* TiMoN2 (P-3m1): AM05 mean Fermi velocity 3.392 10⁵ m/s
* Ge₅As₃ (Pm3̄m, no. 221): DFT-r2SCAN (remark: doubtful: it includes the strain energy of another functional's geometry) formation energy 0.22 eV per atom
* thallium manganese vanadium fluoride (TlMnVF₆) (P321, no. 150): DFT-r2SCAN magnetic moment 0.78 μB per atom
* manganese hafnium silicide (MnHfSi) (P6₃/mmc, no. 194): r2SCAN+rVV10 (remark: doubtful: it includes the strain energy of another functional's geometry) formation energy -0.30 eV per atom
* ordered Sc₁.₅Al₀.₅YN₃ (P3m1, no. 156): PET-MAD-S 1.6 (machine-learned potential) volume 14.3 Å³ per atom
* indium gallium magnesium oxide (InGaMgO₄) (R3m, no. 160): DFT-PBE calculated smallest direct gap 1.914 eV
* antifluorite Rb₂S: DFT (LDA) formation energy -1.14 eV per atom; vs experimental value: formation enthalpy -83.2 kcal/mol (298 K)
* PdFe intermetallic (Pm3̄m, no. 221), with the lattice vectors of CoFe: PET-OMat-S (machine-learned potential) (remark: without LO-TO splitting) highest zone-center phonon 291 cm⁻¹
* yttrium scandium indium nitride (YScIn₂N₄) (P1̄, no. 2): SevenNet-l3i5 (machine-learned potential) transverse speed of sound in a polycrystal 3.578 km/s, elastic Debye temperature 503.1 K
* As₂Se₃ (C2/m, no. 12), +2% biaxial strain parallel to (100), zero out-of-plane strain: DFT (LDA) calculated smallest direct gap 0.552 eV; vs experimental value: unstrained As2Se3 (phase not stated): smallest direct gap 2.0 eV (single crystal, 300 K, optical absorption)
* Ti2CoCu (P4/mmm), +2% biaxial strain in the (100) plane: DFT-PBEsol density of states within about 0.2 eV of the Fermi level 1.261 states/eV per atom, spin polarisation near the Fermi level 6.38 %, largest spin moment on one atom 0.481 μB
* ordered Ga₀.₅Al₀.₅P (P4̄m2, no. 115): DFT-PBEsol density 3.247 g/cm³, mean distance to the nearest neighbour 2.361 Å, lattice constant a 3.860 Å, lattice constant c 10.89 Å, mean distance from the P site to its 4 nearest neighbours 2.362 Å
* LaYSc2O6 (R32): DFT-HSE06 calculated smallest direct gap 5.637 eV
* barium monoferrite (BaFe₂S₄), uniaxial strain ∥ [100]: +2%: DFT-PBE lattice constant c 5.210 Å, density 3.966 g/cm³, mean distance to the nearest neighbour 2.362 Å, shortest distance from S to its first shell of neighbours 2.203 Å, longest distance from S to its first shell of neighbours 2.207 Å, mean transverse strain -0.631 %; vs experimental value: unstrained BaFe2S4 (β, I4/m): a = 7.678, c = 5.292 Å
* FeCo₂ intermetallic (P6̄m2, no. 187), biaxial ε_∥ = +2.4%, (0001) plane: EAM (force field) volume 11.6 Å³ per atom
* ordered Sn₀.₅Si₀.₅O₂ (Cmmm, no. 65), biaxial ε_∥ = -1%, (001) plane: DFT-PBEsol lowest optical phonon at the zone centre (negative if imaginary) 128.3 cm⁻¹, mean electronic relative permittivity 4.040
* ordered In₀.₅Ga₀.₅Sb (P3m1, no. 156): DFT-PBEsol elastic constant C44 19.46 GPa, Poisson's ratio (Hill average) 0.283, Vickers hardness (empirical estimate) 3.518 GPa, longitudinal speed of sound in a polycrystal 3.696 km/s, transverse speed of sound in a polycrystal 2.034 km/s, elastic Debye temperature 213.6 K
* Mo4SSe7 (Cm), -1.6% uniaxial strain along [010]: PET-OMat-S+D3(BJ) (machine-learned potential) energy relative to the unstrained cell 2.572 meV/atom, uniaxial stress, positive in tension -2.718 GPa
* rocksalt TlBr (Fm3̄m, no. 225): DFT (LDA) calculated band gap 1.75 eV; vs experimental value: TlBr (Pm-3m): band gap 2.66 eV (indirect)
* ordered Si₀.₅Sn₀.₅ (Pmma, no. 51), biaxial ε_∥ = +1.5%, (001) plane: PET-MAD-S 1.6 (machine-learned potential) energy relative to the unstrained cell 3.530 meV/atom, mean in-plane stress, positive in tension 1.373 GPa
* ordered AlP₀.₅As₀.₂₅Sb₀.₂₅ (Pmm2, no. 25), uniaxial strain ∥ [010]: -1%: SevenNet-l3i5 (machine-learned potential) lowest optical phonon at the zone centre (negative if imaginary) 74.99 cm⁻¹
* gallium aluminum nitride (Ga₅AlN₆) (R3, no. 146): WC calculated smallest direct gap 2.342 eV
* gold bismuth telluride (AuBiTe₂) (P3m1, no. 156): DFT-PBEsol density of states within about 0.2 eV of the Fermi level 0.295 states/eV per atom, mean Fermi velocity 4.578 10⁵ m/s
* cubic VN: DFT-PBEsol density of states within about 0.2 eV of the Fermi level 0.824 states/eV per atom, shear modulus (Hill average) 172.8 GPa, Young's modulus (Hill average) 444.1 GPa, elastic constant C12 170.5 GPa, elastic constant C44 130.2 GPa, Poisson's ratio (Hill average) 0.285; vs experimental value: shear modulus 142 GPa (NaCl type), Young's modulus 357 GPa (NaCl type); VN (Fm-3m): C12 135 GPa (film, line-focus acoustic microscopy), C44 133 GPa (film, line-focus acoustic microscopy), Poisson's ratio 0.256 (film, VRH average of measured elastic constants)
* magnesium chloride (MgCl₂) (Pnnm, no. 58): DFT-PBEsol elastic Debye temperature 355.9 K
* hafnium titanium vanadium nitride (HfTiVN₃) (P3m1, no. 156), at 16 GPa: DFT-PBEsol calculated band gap 0.00 eV
* face-centered cubic Ru: WC calculated band gap 0.00 eV; vs experimental value: Ru (phase not stated): band gap 0 eV (a metal, no gap)
* ordered W₀.₅Mo₀.₅Ge₀.₂₅Si₁.₇₅ (P4mm, no. 99), biaxial ε_∥ = +2.4%, (001) plane: DFT-r2SCAN density of states within about 0.4 eV of the Fermi level 0.097 states/eV per atom, energy relative to the unstrained cell 23.05 meV/atom, mean in-plane stress, positive in tension 10.93 GPa
* marcasite-type NiSb₂: r2SCAN+rVV10 calculated band gap 0.00 eV
* ruthenium palladium nickel germanide (RuPd₂NiGe₂) (P4̄m2, no. 115), biaxial ε_∥ = +0.5%, (001) plane: AM05 density of states within about 0.2 eV of the Fermi level 0.762 states/eV per atom
* LaAsO3 (P21/m): MACE-MPA-0 (machine-learned potential) lowest optical phonon at the zone centre (negative if imaginary) 27.55 cm⁻¹
* L11 CoPt (R3̄m, no. 166), antiferromagnetic order between adjacent (101̄1) planes: DFT-PBEsol volume 13.0 Å³ per atom; vs experimental value: CoPt (P4/mmm): volume 13.34 Å³/atom (diffraction)